DFT results

HSE06 hybrid DFT predicts that Be1 K2 S2 [Ibam, orthorhombic] has a magnetic moment of 0.00 μ_B/atom.

r2SCAN meta-GGA predicts that Au2 Ti1 Zn1 [Fm-3m, cubic] has a density of 12.99 g/cc, an E_hull (compound itself excluded from the hull) of 10 meV atom⁻¹, an E_coh per atom of 3.63 eV/atom and a DOS at E_F of 0.51 per eV per atom.

r²SCANh predicts that Ac3 Li1 S7 Sn1 [P63, hexagonal] has a calculated smallest direct band-gap energy E_g,dir of 3.43 eV, a calculated band-gap energy (incl. SOC) of 3.22 eV, a density of 5.64 g/cc and an E_hull (compound itself excluded from the hull) of -44 meV atom⁻¹.

r²SCAN+rVV10 predicts that tungsten dioxydichloride [Cc, monoclinic] has a volume of 20.6 Å^3/atom.

In the lab, Tl2Ba2CuO6 (Cmce) shows a volume of 15.87 Å³/atom (diffraction). r2SCAN meta-GGA gives Tl2Ba2CuO6 [I4/mmm] a volume of 16.0 Å^3/atom.

r2SCAN meta-GGA gives Cu6 Nb1 S8 Ta1 [F-43m, cubic] a formation energy per atom of -0.72 eV/atom.

r2SCAN meta-GGA predicts that La2MoO6 [Ccce] has a density of 5.78 g/cc, an E_hull (compound itself excluded from the hull) of -66 meV atom⁻¹ and an E_coh per atom of 6.57 eV/atom.

r²SCAN+rVV10 predicts that manganese gallium selenide [I-4, tetragonal] has a formation energy per atom of -0.77 eV/atom.

r2SCAN meta-GGA predicts that Al3 H4 Ti13 [Im-3m, cubic] has a formation energy per atom of -0.32 eV/atom.

r²SCAN+U predicts that B1 Mn2 Mo1 O5 [Pbam, orthorhombic] has a largest site-resolved magnetic moment of 4.22 μ_B, a net magnetization of 0.00 T and an energy gain of the FM state over the most stable alternative spin configuration of -86 meV per magnetic atom.

r2SCAN meta-GGA predicts that Ga1 Ni5 P2 Sr1 [Cmcm, orthorhombic] has a density of 6.75 g/cc, an E_coh per atom of 4.50 eV/atom and a DOS at E_F of 0.51 per eV per atom.

In the lab, SnSe (Fm-3m) shows a volume of 27.27 Å³/atom (diffraction). r2SCAN meta-GGA gives alpha-tin(II) selenide a volume of 28.3 Å^3/atom.

In the lab, Li2 Mn1 O2 (P-3m1) shows a volume of 9.38 Å³/atom (diffraction). r²SCAN+rVV10 predicts that Li2 Mn1 O2 [P1, triclinic] has a volume of 10.1 Å^3/atom.

a fit to the RPA's screening (on r²SCAN's bands) predicts that As1 Mg1 Na1 [P4/nmm, tetragonal] has an inverse range of the dielectric screening of 1.09 Å⁻¹.

DFT (PBEsol) predicts that MnHPO4·H2O [Ama2, orthorhombic] has a magnetic moment of 0.00 μ_B/atom.

r²SCAN+rVV10 gives Eu1 Sn1 Zn1 [Imm2, orthorhombic] a volume of 24.6 Å^3/atom.